r2SCAN+rVV10 run on Ag2In2HfTiS8 [#17] finished: mean atomic volume = 21.5 Å³/atom
hybrid DFT (HSE06) run on GdSeI [Pmmn] finished: computed band gap = 3.08 eV
r2SCAN+rVV10 run on Li3Sb(OH)6Cl2 [#150] finished: formation energy per atom = -1.51 eV atom⁻¹
DFT (r2SCAN) run on Ti6AlGeN2 [#225] (remark: the magnetic order is undecided) finished: net magnetization = 0.00 Bohr magnetons per atom
hybrid DFT (HSE06) run on orthorhombic MoO3 finished: computed band gap = 3.28 eV [measured: band gap = 3.0 eV (orthorhombic layered)]
hybrid DFT (HSE06) run on LiGaAl2O2N2 [#26] finished: net magnetization = 0.00 Bohr magnetons per atom
DFT (r2SCAN) run on Ti2TaV3C4 [#166] finished: formation energy per atom = -0.76 eV atom⁻¹
r2SCAN0 run on CoAlO3 [#161] finished: computed lowest direct bandgap = 5.30 eV, density = 5.35 g/cm³, decomposition energy (negative if stable) = 64 meV per atom
the study of doping limits (r2SCAN, against HSE06's band edges) run on Sc2(CN2)3 [#167] finished: E_F − E_V at the p-type doping limit = 1.84 eV, n-type Fermi-level pinning position below the conduction band edge = 0.68 eV
r2SCAN+rVV10 run on Cd3As2S8 [#118], (111) face (remark: about 0.6 eV more on a face of like energy) finished: depth of the valence band maximum below the vacuum level in semilocal DFT = 6.47 eV, electron affinity at the semilocal level = 4.11 eV
r2SCAN+rVV10 run on Ba3In2Te4 [#164], (01-12) face finished: E_surf = 0.37 J/m^2
r2SCAN+rVV10 run on Cs2RbLi2Te2 [#139] finished: net magnetization = 0.00 Bohr magnetons per atom
DFT (r2SCAN) run on Ti2CN [#123] finished: bulk modulus = 282 GPa
hybrid DFT (HSE06) run on MnSc14HfO24 [#2] finished: computed lowest direct bandgap = 3.92 eV
DFT (r2SCAN) run on orthorhombic perovskite CaOsO3, (101) face finished: E_surf = 1.44 J/m^2
DFT (r2SCAN) run on CsPb3O6 [#63] finished: mean atomic volume = 22.2 Å³/atom
DFT (r2SCAN) run on ThPt2In [#194] finished: net magnetization = 0.00 Bohr magnetons per atom
r2SCAN+rVV10 run on Sn5GeO12 [#47], neutral O vacancy defect (VO) finished: change in net magnetic moment per vacancy = 0.00 μ_B
HSE06+D3 run on LiBiF6 [#148] finished: computed lowest direct bandgap = 5.50 eV, computed band gap including spin-orbit coupling = 5.50 eV, density = 5.19 g/cm³, decomposition energy (negative if stable) = -100 meV per atom
RPBE run on Pd7PtIn2Al2 [#6] (remark: +2.54 eV on another face) finished: RPBE adsorption energy difference ΔE_O − ΔE_CO = 1.71 eV
DFT (r2SCAN) run on ZrRuTe [P4/nmm] finished: mean atomic volume = 23.5 Å³/atom
the study of a defect (r2SCAN, against HSE06's band edges, with one trapped carrier's self-interaction removed) run on LiAgZnGeS4 [#7], Ga atom occupying a Ge lattice site (GaGe) finished: defect formation energy at mid-gap under the most favorable growth conditions = 0.19 eV
hybrid DFT (HSE06) run on CuGaSnS4 [I-4] finished: computed band gap = 2.22 eV
the study of a defect in DD-RSH-CAM (with r2SCAN+rVV10's lattice and size correction) run on Mg4CdIn2Ga4O8(PO4)4 [#12], H interstitial (H_i) finished: E_C − E_D of interstitial hydrogen (DD-RSH-CAM) = 0.77 eV, DD-RSH-CAM acceptor ionisation energy of the defect, measured from the valence band edge = 5.92 eV, depth of the deepest CTL from the closest band edge (DD-RSH-CAM functional) = 0.77 eV, ΔE_form(H_i, q = +1, E_F = E_VBM) from DD-RSH-CAM with a H2(g) reservoir = -4.18 eV